| formula | space group | case | experiment | functional | remark | result |
|---|---|---|---|---|---|---|
| tantalum molybdenum carbide TaMoC₂ | Pmm2 | - | - | SevenNet-l3i5 (machine-learned potential) | - | formation energy -0.2 eV/atom |
| Ba3TiO5 | I4/mcm | at 4 GPa | - | DFT-PBE | doubtful | hole mass (harmonic mean over directions) 1.290 m_e |
| nickel cobalt silicide NiCo₂Si₂ | P3m1 | - | - | MACE-MPA-0 (machine-learned potential) | - | elastic constant C44 53.91 GPa |
| ordered MoSe₀.₇₅Te₁.₂₅ | Pm | -1% isotropic strain within the (001) plane | - | rev-vdW-DF2 | - | calculated smallest direct gap 0.833 eV |
| CoNi₂TeO₆ | R3 | - | - | DFT-PBE | doubtful | shortest distance from Te to its first shell of neighbours 2.011 Å |
| titanium vanadium niobium oxide TiV₂NbO₈ | Cmm2 | uniaxial [001] strain of -3% | - | SCAN | - | net magnetic moment 0.2 μB/atom |
| molybdenum cobalt boride MoCo₂B₄ | Immm | under uniaxial strain of -3% in the [001] direction, other dimensions fixed | - | DFT-PBE | - | density of states within about 0.2 eV of the Fermi level 0.262 states/eV per atom; energy relative to the unstrained cell 15.32 meV/atom; uniaxial stress, positive in tension -20.51 GPa |
| strontium lead titanium oxide SrPbTi₂O₆ | P4/mmm | in the SrPbSn₂O₆ lattice | - | DFT-PBEsol | doubtful | hole mass (harmonic mean over directions) 1.593 m_e |
| hafnium tungsten molybdenum nitride Hf₂WMo₃N₆ | P3m1 | - | - | r2SCAN+rVV10 | - | density of states within about 0.4 eV of the Fermi level 0.387 states/eV per atom |
| GeSc2SeTe3 | - | sheet, +0.5% biaxial strain in its plane | - | rev-vdW-DF2 | doubtful | work function 4.9 eV |
| palladium platinum cobalt oxide PdPt₂Co₃O₆ | C2/m | under 4 GPa pressure | - | DFT-PBEsol | - | volume 10 Å³/atom |
| mercury telluride HgTe | P6₃/mmc | - | HgTe (F-43m): longitudinal speed of sound = 2.76 km/s (298 K), Debye temperature = 141.5 K | DFT-PBEsol | - | longitudinal speed of sound in a polycrystal 2.740 km/s; transverse speed of sound in a polycrystal 1.147 km/s; elastic Debye temperature 127.8 K |
| barium ruthenium lead oxide Ba₂RuPbO₆ | P4/mmm | - | - | DFT-PBEsol | - | shear modulus (Hill average) 67.64 GPa; Young's modulus (Hill average) 168.3 GPa; elastic constant C11 224.6 GPa; elastic constant C12 57.22 GPa; elastic constant C13 52.43 GPa; elastic constant C33 215.2 GPa |
| ZnSiN₂ | P3m1 | +1.5% isotropic strain within the (0001) plane | - | LAK | - | volume 11 Å³/atom |
| LiCl | Fm-3m | on the lattice of LiBr | unstrained LiCl (NaCl structure, Fm-3m): band gap = 9.4 eV | DFT-PBEsol | - | calculated smallest direct gap 5.337 eV |
| ZrGeO₄ | I4₁/a | - | - | DFT-r2SCAN | - | elastic constant C33 321.0 GPa; elastic constant C44 80.14 GPa |
| tantalum nitride Ta₂N | I4₁/amd | - | Ta2N (hexagonal): formation enthalpy = -64.7 kcal/mol (298 K) | DFT-PBEsol | - | formation energy -1.0 eV/atom |
| WMoS₂Se₂ | P6̄m2 | - | - | PBE+D3(BJ) | - | lattice constant a 3.214 Å; lattice constant c 12.42 Å; density 7.502 g/cm³; mean distance to the nearest neighbour 2.469 Å; shortest distance from Se to its first shell of neighbours 2.523 Å; longest distance from Se to its first shell of neighbours 2.523 Å |
| tungsten sulfide WS₃ | Imma | +2% isotropic strain within the (010) plane | - | optB88-vdW | - | density of states within about 0.2 eV of the Fermi level 0.587 states/eV per atom |
| AlB5N4Sb2 | Cm | - | - | DFT (LDA) | - | formation energy -0.5 eV/atom |
| WMoSe6 | P4/mmm | - | - | PET-OMAD-S (machine-learned potential) | - | volume 29 Å³/atom |
| In3Ga5Se6S2 | P3m1 | - | - | r2SCAN+D4 | - | hole mass (harmonic mean over directions) 0.352 m_e |
| niobium vanadium nitride Nb₂VN₃ | P6̄m2 | under 8 GPa pressure | - | DFT (LDA) | - | change in volume -2.145 % |
| ordered Sn₀.₂Si₀.₈C | I4̄m2 | - | - | DFT-r2SCAN | - | calculated smallest direct gap 1.565 eV |
| Ni-Fe compound Ni₃Fe | R3̄m | - | Ni3Fe (Pm-3m): volume = 11.14 Å³/atom (diffraction) | EAM (force field) | - | volume 11 Å³/atom |
| Cr | Im-3m | - | - | PW91 | doubtful | density of states within about 0.2 eV of the Fermi level 0.714 states/eV per atom; mean Fermi velocity 5.209 10⁵ m/s |
| ordered In₀.₂₅Ga₀.₇₅Se | P3m1 | +2% (0001) biaxial strain, out-of-plane dimension fixed | - | PBE+D3(BJ) | - | energy relative to the unstrained cell 6.304 meV/atom; mean in-plane stress, positive in tension 1.978 GPa |
| KNaGeF₆ | F4̄3m | -1.5% (001) biaxial strain, out-of-plane dimension fixed | - | DFT-PBEsol | - | calculated smallest direct gap 6.054 eV |
| Rb₂Ca₂AsSb | P4mm | +0.5% isotropic strain within the (001) plane | - | HSE06@PBE | - | calculated band gap 2.1 eV |
| vacancy-ordered double perovskite Rb₂SnBr₆ | Fm3̄m | in the Cs₂SnBr₆ lattice | - | DFT-PBEsol | - | birefringence (extraordinary less ordinary index) 0.000 |
| vanadium niobium tantalum oxide VNb₂TaO₈ | P2/m | uniaxial [100] strain of -1% | - | MACE-MPA-0 (machine-learned potential) | - | volume 12 Å³/atom |
| PtPdTeSe3 | Pc | +3% biaxial strain in the (001) plane | - | DFT (LDA) | - | calculated band gap 0.0 eV |